Computed values

Compound, Space group, Case, Theory, Remark, Result, expt.
tetragonal CoZnZr2, P4/mmm, "point defect Ti_Zr, on 1 of 16 sublattice sites", PBEsol, -, lattice constant a 3.201 Å; lattice constant c 6.455 Å; mean distance from the doped site to its 14 nearest neighbours 2.893 Å; change in volume per atom -1.113 %, -
orthorhombic In3Zr5, Fmmm, "(1 1 0) surface, slab thickness = 7.6 Å", PBEsol, -, density of states within about 0.2 eV of the Fermi level 1.276 states/eV per atom, -
orthorhombic ordered PbSe0.5Te0.5, Pmmn, "(1 0 0) surface, slab thickness = 8.8 Å", HSE06, -, surface energy 0.20 J/m2, -
PdAu3Al, C2/m, "neutral Pd vacancy, 30-atom cell", PBEsol, -, density of states within about 0.4 eV of the Fermi level 0.317 states/eV per atom, -
rhombohedral F6RuTl, R-3m, "(11-20) surface, slab thickness = 11.6 Å", HISS, -, largest spin moment on one atom 1.976 μB, -
monoclinic Ge4Mo3Si2, C2/m, "point defect Ga_Ge (next to 3 Ge, 5 Mo and 2 Si), on 1 of 12 sublattice sites", HSE06, -, substitution energy -0.02 eV, -
tetragonal Ag4InSc5, P4/mmm, "(1 1 0) surface, slab thickness = 7.2 Å", PBEsol, -, surface energy 1.28 J/m2, -
monoclinic Br4CaK2, C2/m, -, HSE06, -, shortest distance between two atoms 2.855 Å, -
tetragonal CaNiRhSi2, I-4m2, -, HSE06, -, calculated band gap 0.00 eV, -
triclinic ordered Cd0.2Hg0.2Zn0.6Te, P1, "neutral point defect Te_i, 30-atom supercell, referenced to the pure elements", PBEsol, -, formation energy 1.90 eV, -
ZrP, R3m, "As substituting for P (site 2 of 2), 1 in 14", PET-OMAD-S (machine-learned potential), -, substitution energy 0.73 eV, -
trigonal B4HfY, P-3m1, "point defect Zr_Hf, on 1 of 9 sublattice sites", TM, doubtful: it includes the strain energy of another functional's geometry, substitution energy 0.12 eV, -
GeSb2S4, R3m, "neutral H interstitial, 28-atom cell, from the pure elements", PET-OMAD-S (machine-learned potential), doubtful: it includes the strain energy of another functional's geometry, formation energy 0.04 eV, -
orthorhombic Ba2CuF6, Cmce, -, PBEsol, -, volume 15.0 Å³/atom, volume 15.09 Å³/atom (diffraction)
rhombohedral CrLiSe2, R-3m, "(11-20) surface, slab thickness = 14.6 Å", r2SCAN, -, ionization potential 5.08 eV, -
hexagonal BiPt2Sn, P-6m2, -, optB86b-vdW, -, density of states within about 0.2 eV of the Fermi level 0.413 states/eV per atom; mean Fermi velocity 8.392 10⁵ m/s, -
Co2AgCu, I4/mmm, "(100) surface, 8.9 Å film", HSE06, "doubtful: the cells may be in different spin or electronic states, so their differences needn't come from the stated change", largest spin moment on one atom 2.257 μB, -
monoclinic F6InPt, C2/m, -, HSE06+D3(BJ), "doubtful: the average over energy may be far from the value at the Fermi level itself, and can even change the other way", density of states within about 0.2 eV of the Fermi level 0.534 states/eV per atom, -
rhombohedral AgInSe2 (silver indium selenide), R-3m, "point defect Cd_Ag, on 1 of 7 sublattice sites", r2SCAN, -, substitution energy -0.98 eV, -
monoclinic O8Ru3Ti, P2/m, "neutral point defect V_O (site 4 of 4), 48-atom supercell, referenced to the pure elements", SevenNet-0 (machine-learned potential), -, formation energy 3.56 eV, -
Ru3V, -, "(111)-oriented film, film thickness ~9 Å", r2SCAN, -, work function 4.74 eV, -
monoclinic ordered In0.5Al0.5As0.375Sb0.625, Cm, "neutral point defect In_i, 32-atom supercell, referenced to the pure elements", AM05, doubtful: it includes the strain energy of another functional's geometry, formation energy 2.34 eV, -
tetragonal Ca4InSb, P4/mmm, "(1 0 1) surface, slab thickness = 12.9 Å", PBEsol, -, density of states within about 0.2 eV of the Fermi level 0.327 states/eV per atom, -
YRuO3, Pnma, "(001) surface, 10.2 Å film", PBEsol+DMFT, -, largest lasting moment of a d shell in the paramagnet 0.721 μB; largest instantaneous moment of a d shell 1.480 μB; mass enhancement of the quasiparticles 2.167, -